| Formula | Symmetry | System | Method | Remark | Result | measured |
|---|---|---|---|---|---|---|
| Ni5AuSn2 | Ama2 | neutral gold vacancy, 48-atom cell | HSE | - | DOS within ~0.4 eV of E_F 0.396 states/eV per atom | - |
| LaCoAl | Pbcm | iridium at the cobalt position, 1 in 8 | r²SCAN | - | unit cell dimension a 5.700 Å; b lattice parameter 7.721 Å; c-axis length 5.456 Å; average nearest-neighbor distance at the 11-coordinate dopant site 2.925 Å; relative change in volume per atom 1.192 % | - |
| CsLi3Ta4S12 | Im-3 | - | MACE-MPA-0 (machine-learned potential) | - | V/N 20.5 Å³ per atom | - |
| Ti2NbIn | P4/mmm | (110) surface plane, 7.1 Å film | r²SCAN | - | mean NN distance 2.778 Å; film thickness t from the outermost nuclear positions 5.020 Å; minimum interatomic distance 2.705 Å | - |
| CaPt2GaSi | P4/nmm | (100) surface plane, 6.2 Å film | TM | - | DOS within ~0.2 eV of E_F 0.441 states/eV per atom | - |
| Ta2WMoP4 | P-6m2 | - | GGA-PBEsol | - | lowest Γ-point phonon frequency excluding acoustic modes (imaginary reported as negative) 102.8 cm^-1 | - |
| Hf2CN | R3m | B substituting for C, 1 in 7 | r²SCAN | - | unit cell dimension a 3.521 Å; c-axis length 17.09 Å; average nearest-neighbor distance at the 4-coordinate dopant site 2.236 Å; relative change in volume per atom 0.840 % | - |
| TaNbInC | P-6m2 | (11-20) surface plane, 4.7 Å film | r²SCAN | - | mean NN distance 2.315 Å; film thickness t from the outermost nuclear positions 3.243 Å; minimum interatomic distance 2.061 Å | - |
| Ti2WAl | P4/mmm | nickel at the aluminum position, 1 in 8 | r²SCAN | - | substitutional energy 0.95 eV | - |
| thortveitite-type In2Si2O7 | - | zinc at the indium position, 1 in 6 | GGA-PBEsol | doubtful: the moment doesn't fit the electron count, so bands are partly filled on this k-mesh | cell spin magnetic moment 0.867 μB; largest single-site spin moment (m_max) 0.109 μB | - |
| Ir2Rh3 | P-1 | neutral iridium vacancy (next to 5 Ir and 7 Rh), 30-atom cell, Rh-rich | r2SCAN+SOC | doubtful: it includes the strain energy of another functional's geometry | E_form 1.68 eV | - |
| NbPd2 | I4/mmm | (100) surface plane, 6.7 Å film | GGA-PBEsol | - | work function φ 4.47 eV | - |
| Mg2Au4AgAl | R-3m | neutral Mg vacancy, 32-atom cell | r²SCAN | - | DOS within ~0.4 eV of E_F 0.244 states/eV per atom | - |
| Y3RhGa3Si2 | P-62m | (10-10) surface plane, 5.9 Å film | r²SCAN | - | mean NN distance 2.667 Å; film thickness t from the outermost nuclear positions 4.793 Å; minimum interatomic distance 2.560 Å | - |
| YSc3C2S2 | P3m1 | neutral carbon-on-sulfur antisite defect (next to 6 Sc), 32-atom cell | r²SCAN | - | average outward displacement of the defect's nearest neighbors -0.135 Å; maximum change in position of a host atom 0.140 Å | - |
| Y2Fe2CSn2 | C2/m | - | GGA-PBEsol | - | unit cell dimension a 11.06 Å; b lattice parameter 4.055 Å; c-axis length 7.087 Å; volumetric mass density 7.085 g/cm³; mean NN distance 2.205 Å; angle β between the conventional lattice vectors a and c 127.4 degrees | - |
| Tl4PbTe3 | I4/mcm | bromine at the tellurium position (8-fold site), 1 in 12 | HSE | - | theoretical max. energy gap near E_F 0.519 eV; theoretical gap between the highest occupied and lowest unoccupied levels 0.000 eV | undoped Tl4PbTe3 (tetragonal, I4/mcm): band gap 0.19 eV (single crystal, ellipsometry / UV-vis diffuse reflectance) |
| TiAl3-type Pd3In | I4/mmm | Zr substituting for In, 1 in 8 | optB86b-vdW | - | DOS within ~0.4 eV of E_F 0.493 states/eV per atom | - |
| BaInGa2Ge | C2 | (100) surface, 9.7 Å film | AM05 | doubtful | DOS within ~0.2 eV of E_F 0.350 states/eV per atom | - |
| MgRh3B | C2 | zinc at the magnesium position, 1 in 6 | HSE | - | DOS within ~0.4 eV of E_F 0.506 states/eV per atom | - |
| ReGaSi | P4/nmm | (110) surface plane, 9.0 Å film | WC | doubtful: it includes the strain energy of another functional's geometry | surface energy γ 2.18 J/m^2 | - |
| InAuSb2 | P3m1 | (11-20) surface plane, 6.4 Å film | GGA-PBEsol | - | surface energy γ 0.27 J/m^2 | - |
| Au5Sn4 | I4/m | (001) surface, 4.1 Å film | HSE | - | theoretical bandgap 0.00 eV | - |
| Sc2SbTe | R3m | (11-20) surface, 8.1 Å film | rev-vdW-DF2 | - | work function φ 4.05 eV | - |